C1 Nb1 Ta1 (space group #156), 1 + 1 superlattice
functional: DFT-PBEsol
volume: 13.7 Å^3/atom

delta-WC
functional: DFT-r2SCAN
volume: 10.4 Å^3/atom
measured: volume 10.38 Å³/atom (diffraction)

LaIn3 (space group Pm-3m)
functional: DFT-r2SCAN
volume: 27.1 Å^3/atom

face-centered cubic Pb
functional: EAM (force field)
volume: 30.3 Å^3/atom
measured: volume 30.33 Å³/atom (diffraction)

Au1 Na1 (space group #227)
functional: DFT-r2SCAN
volume: 19.7 Å^3/atom

CsCl-type RuAl
functional: DFT-PBE
volume: 13.6 Å^3/atom
measured: volume 13.39 Å³/atom (diffraction)

TiSi2C3 (space group I-4m2)
functional: PET-OMat-S (machine-learned potential)
volume: 11.4 Å^3/atom

ordered Ga₀.₅Al₀.₅N (space group #123)
functional: PBEsol+D3
volume: 8.9 Å^3/atom

B2 YAu
functional: DFT-PBEsol
volume: 22.3 Å^3/atom
measured: volume 22.54 Å³/atom (diffraction)

ordered Sn₀.₂₅Si₀.₇₅ (space group #115), -0.8% uniaxial strain along [100]
functional: PW91
volume: 23.7 Å^3/atom

Cu1 Ga2 Ir1 (space group #123)
functional: PET-OMAD-S (machine-learned potential)
volume: 13.5 Å^3/atom

B1 ScN
functional: DFT-PBE
volume: 11.5 Å^3/atom
measured: volume 10.94 Å³/atom (diffraction)

fluorite-type SrCl₂ (space group #225)
functional: RPBE
volume: 31.2 Å^3/atom
measured: volume 28.30 Å³/atom (diffraction)

Pt1 Ta2 W1 (space group #123)
functional: DFT-r2SCAN
volume: 16.7 Å^3/atom

Mo2 N1 (space group #136)
functional: DFT-PBEsol
volume: 12.1 Å^3/atom
measured: Mo2 N1 (I41/amd): volume 11.76 Å³/atom (diffraction)

zinc-blende GaAs (space group F-43m), -1.5% biaxial strain in the (111) plane
functional: PET-OMat-S (machine-learned potential)
volume: 23.3 Å^3/atom
measured: unstrained GaAs (F-43m): volume 22.59 Å³/atom (diffraction)

rocksalt NaBr (space group #225), at 6 GPa
functional: PET-OMAD-S (machine-learned potential)
volume: 21.7 Å^3/atom
measured: NaBr (Fm-3m) at ambient pressure: volume 26.64 Å³/atom (diffraction)

NaCl-type RbI
functional: DFT-PBEsol
volume: 48.5 Å^3/atom
measured: volume 49.47 Å³/atom (diffraction)

B2 PdCu (space group Pm-3m), -1.5% biaxial strain in the (110) plane
functional: DFT-PBE
volume: 13.4 Å^3/atom
measured: unstrained PdCu (Pm-3m): volume 13.34 Å³/atom (diffraction)

Al1 Rh1 Ta1 Ti1 (space group #99)
functional: DFT-PBEsol
volume: 15.5 Å^3/atom

γ-TiAl (space group #123), +1.5% biaxial strain in the (001) plane
functional: optB88-vdW
volume: 16.3 Å^3/atom

AuCu3-type YIn3 (space group Pm-3m)
functional: DFT-r2SCAN
volume: 24.6 Å^3/atom
measured: volume 24.33 Å³/atom (diffraction)

Ag1 Al3 (space group #194)
functional: PET-OMat-S (machine-learned potential)
volume: 18.5 Å^3/atom

zincblende BeTe
functional: CHGNet 0.3.0+D3(BJ) (machine-learned potential)
volume: 21.7 Å^3/atom

Ta3TiC4 (space group P4/mmm)
functional: DFT-PBE
volume: 11.0 Å^3/atom

C2 Hf1 (space group #191)
functional: DFT-PBE
volume: 9.7 Å^3/atom

B11 ZrAg, +1.2% uniaxial strain along [110]
functional: DFT-r2SCAN
volume: 20.1 Å^3/atom
measured: unstrained ZrAg (P4/nmm): volume 19.85 Å³/atom (diffraction)

CdHgSe2 (space group P-4m2)
functional: PET-MAD-S 1.6 (machine-learned potential)
volume: 29.3 Å^3/atom

zincblende CuBr
functional: DFT (LDA)
volume: 20.8 Å^3/atom
measured: volume 23.03 Å³/atom (diffraction)

Mo (space group Im-3m), at 7.5 GPa
functional: DFT-r2SCAN
volume: 15.3 Å^3/atom
measured: Mo (Im-3m) at ambient pressure: volume 15.59 Å³/atom (diffraction)

P6 Y1 (space group #221)
functional: PET-OMat-S (machine-learned potential)
volume: 26.3 Å^3/atom

NaN3 (space group R-3m), at 6 GPa
functional: PET-OMat-S (machine-learned potential)
volume: 12.7 Å^3/atom